According to rVV10, Zr2RuRh in Amm2 (remark: doubtful: it includes the strain energy of another functional's geometry) has a formation energy of -0.7 eV/atom.
According to N12, Pd2Cd3In3 in Amm2 (remark: doubtful: it relaxed to a cell whose proportions differ from the given one's by over 8%) has a formation energy of -0.3 eV/atom.
According to PBEsol, LaY3Te4O4 in C2 has a formation energy of -2.4 eV/atom.
According to N12, Cu2GeS3 (copper germanium sulfide) in Imm2 (remark: doubtful: it includes the strain energy of another functional's geometry) has a formation energy of -0.3 eV/atom. Experimentally, Cu2GeS3 (Cc) has a formation enthalpy of -213.7 kJ/mol (298 K, EMF with Cu4RbCl3I2 solid electrolyte).
According to MACE-MPA-0 (machine-learned potential), ordered Cd0.125Hg0.125Zn0.75Se in P-42m has a formation energy of -0.6 eV/atom.
At the SevenNet-0 (machine-learned potential) level, ordered Cs0.5Rb0.5NaCdO2 in C2 shows a formation energy of -1.2 eV/atom.
According to r2SCAN+D3(BJ)+SOC, a sheet of MoVS3Se in Cm (1 layer) has a formation energy of -0.9 eV/atom.
According to SevenNet-l3i5 (machine-learned potential), PdPt3In4 in Im-3m has a formation energy of -0.4 eV/atom.
At the PBEsol level, TiAlPt10P2 in I4/mmm shows a formation energy of -0.7 eV/atom.
According to PBEsol, CoCu in R-3m has a formation energy of 0.1 eV/atom.
According to PET-MAD-S 1.6 (machine-learned potential), Hf2Ti4BiSb in P-1 has a formation energy of -0.3 eV/atom.
According to SevenNet-l3i5 (machine-learned potential), In3Ga2PAs4 in Cm has a formation energy of -0.3 eV/atom.
At the HSE06 level, Co5GaBC in Imm2 (remark: doubtful: it relaxed to a cell whose proportions differ from the given one's by over 8%) shows a formation energy of 0.0 eV/atom.
At the r2SCAN level, Hg2ZnSeTe2 in Cm shows a formation energy of -0.3 eV/atom.
According to HSE06, W2Fe3Si in P63/mmc (remark: doubtful: it includes the strain energy of another functional's geometry) has a formation energy of 0.0 eV/atom.
According to r2SCAN, CuAuSn in I4/mmm has a formation energy of -0.1 eV/atom.